Calculated properties

compound	space group	system	theory	remark	result	experimental value
Ba2YNbO6	Fm-3m	+2% biaxial strain in the (111) plane, other dimensions held	GGA-PBEsol	doubtful: the result may have an error that comes from the set-up or the analysis	directionally averaged hole effective mass (harmonic mean) 1.494 m_e	-
NbWMo	P3m1, trigonal	at 4 GPa	GGA-PBEsol	-	average volume per atom 15.8 Å3/atom	-
Li2Co3TaO8	R-3m, rhombohedral	-	GGA-PBE	-	electron effective mass 1.07 m_e	-
PbAl2SnO6	P4/mmm	-	GGA-PBE	-	lowest q = 0 optical phonon frequency ν_opt (minus sign if imaginary) -191.4 cm-1	-
Na3Eu3GeAs4	P63mc, hexagonal	-	PBE+U	-	magnetic moment per atom 1.94 μB per atom	-
Sr2SeSO6	Pm, monoclinic	-	GGA-PBEsol	doubtful	directionally averaged hole effective mass (harmonic mean) 2.783 m_e	-
NiCuSn2	Pnnm, orthorhombic	-	GGA-PBE	-	average volume per atom 18.3 Å3/atom	-
ordered In0.5Al0.5N	R3m, rhombohedral	-	LAK	-	average volume per atom 13.3 Å3/atom	-
K2BiNbO6	Fm-3m	-	GGA-PBEsol	-	computed band gap 0.61 eV	-
LaCu2AlO4	C2/m	at 10 GPa	revPBE+D3(BJ)	-	average volume per atom 12.8 Å3/atom	-
AuCu5Sn6	P-3m1, trigonal	+3% biaxial strain in the (10-10) plane, other dimensions held	PET-OMat-S (machine-learned potential)	-	strain energy per atom 15.82 meV atom⁻¹; average of the two in-plane principal stresses (tension taken as positive) 4.040 GPa	-
PtV2P2Br2	C2/m, monoclinic	+1% uniaxial strain along [100]	GGA-PBE	-	average volume per atom 19.1 Å3/atom	-
trigonal Te	P3221	-	PBEsol+D3(BJ)	-	average volume per atom 30.8 Å3/atom	volume 33.94 Å³/atom (diffraction)
GaAlAsSb	R3m	+3% biaxial strain in the (0001) plane	GGA-PBEsol	-	strain energy per atom 18.14 meV atom⁻¹; average of the two in-plane principal stresses (tension taken as positive) 3.646 GPa	-
WMoN2	P-3m1	+2% biaxial strain in the (0001) plane	PET-OMat-S (machine-learned potential)	-	average volume per atom 10.4 Å3/atom	-
full-Heusler NbFe2Al	Fm-3m, cubic	-0.75% biaxial strain in the (001) plane	PET-OMat-S (machine-learned potential)	-	lowest q = 0 optical phonon frequency ν_opt (minus sign if imaginary) 230.4 cm-1	-
ordered Nb0.5Ta0.5C	P4/mmm, tetragonal	on the lattice of ZrTaC2	GGA-PBEsol	-	average DOS within approximately ±0.2 eV of the Fermi level 0.356 states/eV per atom; average Fermi velocity 8.245 10⁵ m/s; G_Hill 189.4 GPa; isotropic Young's modulus in the Voigt–Reuss–Hill (VRH) scheme 453.1 GPa; elastic tensor component C11 489.1 GPa; elastic tensor component C12 146.7 GPa	-
Cs2Rb3Fe3O6	I-42d, tetragonal	-	PBE+U	-	average volume per atom 21.8 Å3/atom	-
Ca2NiVO6	P4/mmm, tetragonal	-	SevenNet-0 (machine-learned potential)	-	B_0 128 GPa	-
hexagonal close-packed nickel	-	-1.6% biaxial strain in the (11-20) plane	GGA-PBEsol	-	magnetic moment per atom 0.62 μB per atom	unstrained Ni (fcc, Fm-3m): saturation moment per atom 0.61 μB
NbTi3O8	Pmm2, orthorhombic	-2.4% biaxial strain in the (010) plane	r²SCAN	doubtful	average DOS within approximately ±0.4 eV of the Fermi level 0.319 states/eV per atom	-
CuInAg	I4mm, tetragonal	on the lattice of CuInSn	LDA	doubtful	average Fermi velocity 10.63 10⁵ m/s	-
HfMoSi2	Pmm2, orthorhombic	-	SevenNet-l3i5 (machine-learned potential)	doubtful: it relaxed to a cell whose proportions differ from the given one's by over 8%	B_0 142 GPa	-
CaMnSnO4	Imma, orthorhombic	+3% uniaxial strain along [100]	LDA	-	average volume per atom 13.3 Å3/atom	-
CdCl2-type nickel chloride	R-3m, rhombohedral	+2% biaxial strain in the (0001) plane	r²SCAN	-	computed band gap 2.26 eV	unstrained NiCl2 (R-3m): band gap 4.7 eV (single crystal, 100 K, photoconductivity)
ordered Zr0.25Ti0.75N	R-3m, rhombohedral	-1.6% biaxial strain in the (0001) plane	MACE-MPA-0 (machine-learned potential)	-	strain energy per atom 7.392 meV atom⁻¹; average of the two in-plane principal stresses (tension taken as positive) -7.335 GPa	-
delta2-molybdenum mononitride	-	-1% biaxial strain in the (0001) plane	GGA-PBEsol	-	average DOS within approximately ±0.2 eV of the Fermi level 0.469 states/eV per atom; average Fermi velocity 7.147 10⁵ m/s; strain energy per atom 4.394 meV atom⁻¹; average of the two in-plane principal stresses (tension taken as positive) -7.480 GPa	-
CdCu4O5	Cm	-	GGA-PBEsol	-	ΔH_f -0.56 eV per atom	-
titanium digermanide	Cmcm, orthorhombic	-	GGA-PBE	-	ΔE relative to Immm -138.2 meV atom⁻¹	-
Au3NbSe4	P-43m	-	PBE+D3(BJ)-ATM	doubtful	low-frequency dielectric constant 9.6	-
MgHg4S4Se	R3m	-	PW91	-	average volume per atom 26.9 Å3/atom	-
Hg5S4Te	I-4m2	+3% biaxial strain in the (100) plane	GGA-PBEsol	-	strain energy per atom 12.14 meV atom⁻¹; average of the two in-plane principal stresses (tension taken as positive) 2.370 GPa	-